We ran DFT (r2SCAN) on Ti₂WC₃ (space group C2/m, no. 12) (species: O2) and found that its energy given off on taking up O2 is 8.03 eV per molecule and its mass that the first step takes up as O2 is 1.7 %.
We ran our DFT code (PBEsol) on GaN: GaN with 1 C, 1 Si and 2 H added, and 1 Ga removed, in charge state +2, structure 075f81 and found that its energy from the start is -4.31 eV.
When SmAlO3 (space group R-3c) is calculated with DFT (r2SCAN), the volume is 10.4 Å³ per atom. As measured, SmAlO3 (Pnma) has a volume of 10.46 Å³/atom (diffraction).
We ran DFT (r2SCAN) on a H interstitial (Hᵢ) in Sc₂Zr₃Pt₃ (space group Cmcm, no. 63) and found that its binding energy of one added H atom is 0.97 eV, its volume that one added H atom takes up is 0.0 Å³ and its change of the cell's net moment with one H atom added is 0.00 μB.
When Zn3S2Cl2 (space group Cm) is calculated with DFT (r2SCAN), the volume is 22.6 Å³ per atom.
We ran hybrid DFT (HSE06) on TeClF₅ (tellurium chloride pentafluoride) (space group P1, no. 1) and found that its calculated least direct gap is 4.91 eV.
When Bi₂MoO₆ (space group Fmm2, no. 42) is calculated with r2SCAN+U, the calculated band gap is 2.73 eV. Experimentally, Bi2MoO6 (orthorhombic gamma (Aurivillius), Pca21) has a band gap of 2.64 eV (powder, UV-visible diffuse reflectance).
We ran PySCF (B3LYP, small basis) on GeHMe(NMe2)2, 100 °C and found that its saddle energy on oxide is 0.18 eV, its reaction energy on oxide is -0.56 eV, its log10 of the selectivity for oxide is 10.4 and its log10 of the slower surface's coated share is -9.96.
We ran DFT (r2SCAN) on a H interstitial (Hᵢ) in YIr₂B₂C (space group I4/mmm, no. 139) and found that its binding energy of one added H atom is -0.31 eV, its volume that one added H atom takes up is 2.3 Å³ and its change of the cell's net moment with one H atom added is 0.00 μB.
We ran DFT (r2SCAN) on LiAlGeO₄ (space group Imma, no. 74) and found that its density is 4.46 g/cm³ and its cohesive energy is 5.33 eV/atom.
We ran DFT (r2SCAN) on the (100) surface of Ni2Si (space group Pnma) (no spin) and found that its work function is 4.83 eV. Measurements on Ni2Si (Pnma) find a work function of 4.94 eV.
When SrSiN₂ (space group P2₁/c, no. 14) is calculated with DFT (r2SCAN), the electronic permittivity by r2SCAN is 4.43.